{"formula": "Sr2NiPoO6", "sg": "C2/m", "xc": "DFT-PBEsol", "computed HOMO-LUMO gap [eV]": 0.000}
{"formula": "Ti3S", "sg": "Cmcm", "xc": "DFT-HSE06", "DOS near E_F (about ±0.4 eV) [states/eV per atom]": 0.463}
{"formula": "alpha-SrTa2O6", "xc": "DFT-r2SCAN", "unit-cell parameter a [Å]": 11.04, "cell parameter along the b axis [Å]": 7.638, "length of lattice vector c [Å]": 5.625, "experiment": "a = 11.013, b = 7.632, c = 5.621 Å (diffraction, on the paper's own axes)"}
{"formula": "PdAl3", "sg": "Pnma", "case": "(100)-oriented surface, 6.7 Å thin film", "xc": "DFT-PBEsol", "surface formation energy [J/m²]": 1.3}
{"formula": "Co4Pt3Ni", "sg": "Immm", "case": "(010)-oriented surface, 7.5 Å thin film", "xc": "DFT-HSE06", "remark": "doubtful: the cells may be in different spin or electronic states, so their differences needn't come from the stated change", "work function φ [eV]": 4.6}
{"formula": "HfGeO4", "sg": "P21212", "xc": "DFT-PBEsol", "effective mass of electrons [m_e]": 0.43}
{"formula": "KCuS", "sg": "Pnma", "case": "nickel substituting for copper, 1 of 8 replaced", "xc": "DFT (LDA)", "net spin magnetisation per cell [μ_B]": 1, "largest local magnetic moment (spin contribution) [μ_B]": 0.694}
{"formula": "chalcopyrite AgGaS2", "case": "platinum substituting for silver, 25% Pt substitution", "xc": "DFT-PBEsol", "net spin magnetisation per cell [μ_B]": 0.950, "largest local magnetic moment (spin contribution) [μ_B]": 0.410}
{"formula": "Zr3TiSeTe7", "sg": "P3m1", "case": "neutral Ti-on-Te antisite (site 2 of 7), 36-atom cell", "xc": "rVV10", "DOS near E_F (about ±0.4 eV) [states/eV per atom]": 0.666}
{"formula": "In3Ga2Sb5", "sg": "I-4m2", "case": "(100)-oriented surface, 9.0 Å thin film", "xc": "DFT-HSE06", "computed band gap [eV]": 1.0}
{"formula": "Li2Y2IBr7", "sg": "Cm", "xc": "DFT (LDA)", "remark": "doubtful", "effective mass of electrons [m_e]": 0.99}
{"formula": "AgMnO2", "sg": "C2/m", "case": "(100)-oriented surface, 10.7 Å thin film", "xc": "DFT-PBEsol", "remark": "not the ground state", "CBM depth below vacuum [eV]": 4.5}
{"formula": "Hf2ZrNi4Si4", "sg": "C2/m", "xc": "r2SCAN-L", "DOS near E_F (about ±0.4 eV) [states/eV per atom]": 0.369}
{"formula": "MgCoNi2N", "sg": "P4/mmm", "xc": "DFT-r2SCAN", "DOS near E_F (about ±0.4 eV) [states/eV per atom]": 0.450, "spin polarisation near the Fermi level [%]": -31.21, "Hill shear modulus [GPa]": 88.07, "Young's modulus (Voigt–Reuss–Hill average) [GPa]": 227.8, "single-crystal elastic constant C11 [GPa]": 323.8, "single-crystal elastic constant C12 [GPa]": 108.8}
{"formula": "SrZrPt2", "case": "film with its surfaces parallel to the (110) planes, roughly 10 angstroms thick, using the ordered phase's crystallographic axes, outermost strontium atoms replaced by lanthanum", "xc": "DFT-HSE06", "computed band gap [eV]": 0.0}
{"formula": "Zr5Zn", "sg": "P4/mmm", "xc": "SevenNet-l3i5 (machine-learned potential)", "single-crystal elastic constant C44 [GPa]": 35.86, "polycrystalline Poisson's ratio ν (Hill average)": 0.382}
{"formula": "Ti3WRu2", "sg": "P4/mmm", "case": "(110)-oriented surface, 8.7 Å thin film", "xc": "MS0", "work function φ [eV]": 4.6}
{"formula": "TaB2", "sg": "I41/amd", "case": "(100)-oriented surface, 9.5 Å thin film", "xc": "r2SCAN+rVV10", "surface formation energy [J/m²]": 2.8}
{"formula": "Ge2SeTe", "sg": "Pmc21", "case": "two-dimensional (2D) nanosheet, layer count 2", "xc": "r2SCAN+rVV10", "remark": "doubtful: the cells may differ in a second way, such as a distortion that only some of them made, so their differences needn't come from the stated change", "IP [eV]": 4.4}
{"formula": "KLi2As", "sg": "Pmmn", "case": "(010)-oriented surface, 9.9 Å thin film", "xc": "DFT-PBEsol", "computed band gap [eV]": 0.9}
{"formula": "Cd4HgSeTe4", "sg": "P1", "case": "copper substituting for cadmium (site 4 of 4), 1 of 12 replaced", "xc": "DFT-HSE06", "energy of substitution [eV]": 1.4}
{"formula": "CsGdZnTe3", "sg": "Cmcm", "case": "iodine substituting for tellurium (4-fold site), 1 of 18 replaced", "xc": "DFT-HSE06", "computed largest spacing between adjacent energy levels near the Fermi level [eV]": 1.748, "net spin magnetisation per cell [μ_B]": 43, "largest local magnetic moment (spin contribution) [μ_B]": 6.922, "experiment": "undoped CsGdZnTe3 (Cmcm): band gap = 2.13 eV (single crystal, single-crystal optical absorption)"}
{"formula": "SrS3", "case": "film with its surfaces parallel to the (100) planes, ≈13 Å thick, S → O substitution at the outermost S sites", "xc": "DFT-PBEsol", "remark": "doubtful: the cells may differ in a second way, such as a distortion that only some of them made, so their differences needn't come from the stated change", "CBM depth below vacuum [eV]": 3.0}
{"formula": "HfTi4C5", "sg": "I4/mmm", "case": "(110) surface, 6.6 Å film", "xc": "DFT-r2SCAN", "DOS near E_F (about ±0.2 eV) [states/eV per atom]": 0.180}
{"formula": "merenskyite (PdTe2)", "case": "cadmium substituting for palladium, 16.7% Cd substitution", "xc": "DFT-r2SCAN", "unit-cell parameter a [Å]": 4.121, "length of lattice vector c [Å]": 5.295, "average distance from the impurity site to the 6 nearest atoms [Å]": 2.944, "relative change in mean atomic volume [%]": 3.368}
{"formula": "Pd2CuAl3", "sg": "P-3m1", "case": "neutral palladium-on-copper antisite, 36-atom supercell", "xc": "DFT-PBEsol", "DOS near E_F (about ±0.4 eV) [states/eV per atom]": 0.240}
{"formula": "Hf2N", "sg": "Pnnm", "xc": "DFT-r2SCAN", "average volume per atom [Å³ per atom]": 15}
{"formula": "In7P6Sb", "sg": "Cm", "case": "magnesium substituting for indium (site 5 of 7), 1 of 21 replaced", "xc": "SevenNet-0 (machine-learned potential)", "energy of substitution [eV]": -0.5}
{"formula": "Ir2BiO6", "sg": "P-31m", "case": "neutral interstitial bismuth, 27-atom supercell", "xc": "DFT-r2SCAN", "remark": "not the ground state", "greatest distance moved by any host atom [Å]": 0.655}
{"formula": "Ba2LaRuO6", "sg": "P-1", "xc": "DFT-HSE06", "remark": "not the ground state; doubtful: differences from other cells or methods may come from unequal k-meshes, smearings or other settings", "largest local magnetic moment (spin contribution) [μ_B]": 1.885, "experiment": "ordered moment = 1.96 μB (powder, for Ru, neutron diffraction)"}
{"formula": "RbPtO6I", "sg": "P312", "xc": "DFT-PBEsol", "average volume per atom [Å³ per atom]": 17}
{"formula": "NaCuMnSe2", "sg": "Cm", "case": "silver substituting for copper, 1 of 6 replaced", "xc": "revM06", "computed largest spacing between adjacent energy levels near the Fermi level [eV]": 3.321, "computed HOMO-LUMO gap [eV]": 3.321, "net spin magnetisation per cell [μ_B]": 0.000, "largest local magnetic moment (spin contribution) [μ_B]": 4.489}